DFT results

Q: What does PBE+D3(BJ) give for a 2D form of Bi2Sb4Se6Te3 (-2.4% biaxial strain in its plane)?
A: The direction-averaged hole mass mh (harmonic mean) is 1.085 mₑ.

Task: estimate the PET-OMat-S (machine-learned potential) result for InSb (space group P4/mmm).
Answer: formation energy 0.07 eV atom⁻¹
When InSb (F-43m) is measured, the formation enthalpy is -31.13 kJ/mol, or -0.1613 eV/atom (298 K).

Task: estimate the Tersoff (force field) result for beta-GaN (+2.25% uniaxial strain along [111], other dimensions held).
Answer: energy difference ΔE with respect to the unstrained lattice 6.650 meV atom⁻¹ and σ_uniaxial (tensile > 0) 8.212 GPa

Task: estimate the DFT (PBE) result for CoPtNi (space group Imm2) (-1% biaxial strain in the (001) plane).
Answer: volume 12.5 A^3/atom

Q: What does PET-OMat-S (machine-learned potential) give for Mn2Fe3Co7 (space group Fmmm) (remark: without LO-TO splitting)?
A: The top zone-centre optical mode is 284 cm^-1.

Q: What does DFT (PBEsol) give for SnSrZr2O6 (space group P4/mmm)?
A: The mass per unit volume is 5.706 g/cm^3, the average nearest-neighbor distance is 2.234 angstrom, the a-axis lattice constant is 4.131 angstrom, the length of lattice vector c is 8.268 angstrom and the average of the 12 shortest interatomic distances from the Sn site is 2.943 angstrom.

Task: estimate the DFT (PBE) result for CdZn2S3 (space group P3m1) (+2.4% biaxial strain in the (0001) plane, other dimensions held).
Answer: lowest optical phonon frequency at Γ (imaginary shown as negative) 47.44 cm^-1, average high-frequency dielectric constant 6.163 and directionally averaged long-wavelength refractive index 2.482

Q: What does DFT (PBE) give for Sb3O7F (space group Cmmm) (+2% biaxial strain in the (010) plane, other dimensions held)?
A: The average nearest-neighbor distance is 2.008 angstrom, the smallest first-neighbour distance of oxygen is 1.955 angstrom and the longest center-to-vertex distance in the O coordination polyhedron is 2.136 angstrom.

Task: estimate the r2SCAN meta-GGA result for Li2AuSn (space group F-43m) (+2.4% biaxial strain in the (111) plane).
Answer: electronic density of states near the Fermi level (within about 0.2 eV) 0.254 states/eV per atom, mean Fermi velocity ⟨vF⟩ 10.46 10⁵ m/s, energy difference ΔE with respect to the unstrained lattice 9.100 meV atom⁻¹ and mean biaxial stress (tension positive) 3.476 GPa

Q: What does DFT-LDA give for DyY (space group Pm-3m) (remark: not the ground state)?
A: The magnetization M is 2.44 Bohr magnetons per atom.

Q: What does DFT (PBEsol) give for TaNb2VO10 (space group Pm) (-0.75% biaxial strain in the (001) plane)?
A: The longest center-to-vertex distance in the V coordination polyhedron is 2.043 angstrom and the (001) out-of-plane strain is 0.644 %.

Task: estimate the DFT (PBE) result for rock-salt YAs (-2.25% uniaxial strain along [001]).
Answer: calculated band gap 0.00 eV

Task: estimate the DFT-LDA result for pyrite-type ZnSe2 (space group Pa-3).
Answer: calculated band gap 0.58 eV

Task: estimate the DFT (PBEsol) result for PbSn4SeTe4 (space group I4/mmm) (-1% biaxial strain in the (001) plane).
Answer: energy difference ΔE with respect to the unstrained lattice 2.751 meV atom⁻¹ and mean biaxial stress (tension positive) -1.467 GPa

Task: estimate the PBE+U result for Gd2MnGa8 (space group P4/mmm).
Answer: a-axis lattice constant 4.295 angstrom and length of lattice vector c 11.38 angstrom

Q: What does WC give for V2CO (space group R-3m) (at 6 GPa)?
A: The DOS(EF) is 0.499 states/eV per atom and the mean Fermi velocity ⟨vF⟩ is 4.382 10⁵ m/s.

Task: estimate the MACE-MPA-0 (machine-learned potential) result for TaNbC2 (space group C2/m).
Answer: polycrystalline shear modulus in the Voigt-Reuss-Hill approximation 197.4 GPa, Hill-averaged Young's modulus 499.8 GPa, Poisson's ratio νH in the Hill approximation 0.266, longitudinal acoustic velocity (polycrystalline average) 7.526 km s⁻¹, transverse elastic wave velocity in the polycrystal 4.251 km s⁻¹ and Debye temperature (elastic) 627.0 K

Task: estimate the DFT (PBE) result for fcc Ni.
Answer: electronic density of states near the Fermi level (within about 0.2 eV) 1.690 states/eV per atom, mean Fermi velocity ⟨vF⟩ 2.854 10⁵ m/s, spin polarisation near the Fermi level -79.84 %, polycrystalline shear modulus in the Voigt-Reuss-Hill approximation 95.83 GPa, Hill-averaged Young's modulus 247.9 GPa and elastic stiffness c11 280.2 GPa
When it is measured, the shear modulus is 77 GPa, the Young's modulus is 199.5 GPa (soft) and the C11 is 261.2 GPa (0 K).

Q: What does HSE06@PBE give for WMoO6 (space group Imma) (at 6 GPa)?
A: The calculated band gap is 1.82 eV.

Q: What does MACE-MPA-0 (machine-learned potential) give for Cd6S2Se3Te (space group P3m1)?
A: The volume is 29.9 A^3/atom.

Q: What does rev-vdW-DF2 give for AlBNSb (space group P3m1)?
A: The formation energy is 0.05 eV atom⁻¹.

Task: estimate the DFT (PBEsol) result for ScNbO4 (space group P-4m2).
Answer: calculated Eg^dir 2.186 eV
In experiments on ScNbO4 (monoclinic wolframite-type, P2/c), the band gap is 4.8 eV (powder, UV-vis diffuse reflectance).

Q: What does Tersoff (force field) give for SiGe (space group Imm2)?
A: The volume is 21.3 A^3/atom.

Q: What does DFT (PBE) give for Zn5S2SeTe2 (space group C2221)?
A: The formation energy is -0.61 eV atom⁻¹.